Calculations on the (110) surface of chalcopyrite AgInSe2 (space group I-42d) (6.4 Å film) with PBE+D3 (remark: doubtful: it includes the strain energy of another functional's geometry) yield a surface energy of 0.5 J/m².

With LDA, we obtain for ordered Ga0.5Al0.5N (space group P3m1) (ε_biaxial = +2%, strain plane (0001)) a calculated widest gap near the Fermi level of 2.509 eV and a calculated gap between filled and empty levels of 2.509 eV.

Calculations on a neutral native mercury interstitial (Hg(i)) in ZnHgSeTe (space group R3m) (calculated in a cell of 28 atoms) with PBE yield a largest shift of a host atom of 0.832 Å.

With WC, we obtain for the (001) surface of Cu2Sb (space group P4/nmm) (18.5 Å film) (remark: doubtful: it includes the strain energy of another functional's geometry) a surface energy of 0.6 J/m².

In experiments on TaC (phase not stated), the mean surface energy is 1.29 J/m² (1373 K). Calculations on the (001) surface of rock-salt TaC (space group Fm-3m) (4.4 Å film) with PBEsol yield a surface energy of 2.0 J/m².

Calculations on a nitrogen dopant on an oxygen site (N(O)) in hexagonal germanium oxide (1 out of 18) with PBE (remark: doubtful: it includes the strain energy of another functional's geometry) yield a substitution energy of 4.6 eV.

With PBEsol, we obtain for La2AlGaO6 (space group C2/m) a shear modulus (Hill average) of 84.69 GPa, a Young's modulus (Hill average) of 220.8 GPa, a highest zone-centre vibration of the computed cell of 727.4 cm⁻¹, an energy of mixing from LaGaO3 and LaAlO3 in the Imma structure of 3.898 meV/atom, a Poisson's ratio (Hill average) of 0.303 and a longitudinal speed of sound in a polycrystal of 6.571 km/s.

With PET-MAD-S 1.6+D3(BJ) (machine-learned potential), we obtain for GaAl4Sb5 (space group R3m) an elastic constant C44 of 23.50 GPa, a Poisson's ratio (Hill average) of 0.282, a Vickers hardness (empirical estimate) of 4.028 GPa, a longitudinal speed of sound in a polycrystal of 4.413 km/s, a transverse speed of sound in a polycrystal of 2.432 km/s and an elastic Debye temperature of 262.8 K.

With PBEsol, we obtain for IrCo6 (space group R-3) (remark: doubtful) a density of states within about 0.4 eV of the Fermi level of 1.420 states/eV per atom.

Calculations on Al2Ga3As3Sb2 (space group R3m) with PBE yield a formation energy of -0.3 eV per atom.

Calculations on ordered InAs0.4Sb0.6(11-20) (space group R3m) (6.7 Å thick layer) with PBEsol yield an electron affinity of 4.5 eV.

With PBEsol, we obtain for a neutral H vacancy in KMgH3 (space group Pm-3m) (40-atom cell) a largest spin moment on one atom of 0.017 μB.

With PBE, we obtain for MoNbAs2(10-10) (space group P-3m1) (14.4 Å thick layer) a surface energy of 1.3 J/m².

Calculations on Ga3Al3As5P (space group Cm) with AM05 yield a calculated band gap of 1.4 eV.

Calculations on a neutral vacant silicon site (Va(Si)) (5-fold site) in BaMg2Zn2Si3 (space group P-4m2) (32-atom supercell, elemental reference states) with PBEsol yield a formation energy of 1.3 eV.

With LDA, we obtain for S substituting for I in KI (space group Immm) (under -2.25% of biaxial strain in the (110) plane, 1 in 16) (remark: doubtful: it includes the strain energy of another functional's geometry) a substitution energy of 3.2 eV.

With PBEsol, we obtain for AgTaS3 (space group Cmcm) a formation energy of -0.8 eV per atom.

Experimentally, bulk SnO2 (P42/mnm) has a band gap of 3.6 eV (300 K, optical). With PBE0@PBE, we obtain for rutile tin(IV) oxide(001) (4.8 Å thick layer) a calculated band gap of 2.7 eV.

Calculations on PbGe2Si3C3Sn3 (space group Cm) with LDA yield a volume of 19 Å³ per atom.

Experiment gives bulk InS (β, orthorhombic, Pnnm) a band gap of 2.07 eV (indirect). Calculations on an isolated sheet of indium(II) sulfide (space group P6_3/mmc) (2 monolayers) with r2SCAN+D3(BJ) yield a calculated band gap of 1.8 eV.

Calculations on Al3SbAs2(11-20) (space group P3m1) (4.2 Å thick layer) with HSE06@PBE yield a calculated smallest direct gap of 2.548 eV.

Calculations on La6AlAs (space group P4/mmm) with PBE yield a lattice constant a of 4.922 Å, a lattice constant c of 9.863 Å, a density of 6.501 g/cm³, a mean distance to the nearest neighbour of 3.454 Å and a mean distance from Al to its 12 nearest neighbours of 3.508 Å.

Calculations on ZrSnS4(110) (space group Imma) (5.1 Å thick layer) with PBE yield an ionization energy of 5.9 eV.

Calculations on a scandium dopant on a calcium site (Sc(Ca)) in CaPtSi3 (space group I4mm) (1 out of 5) with PET-OMat-S (machine-learned potential) yield a substitution energy of 0.4 eV.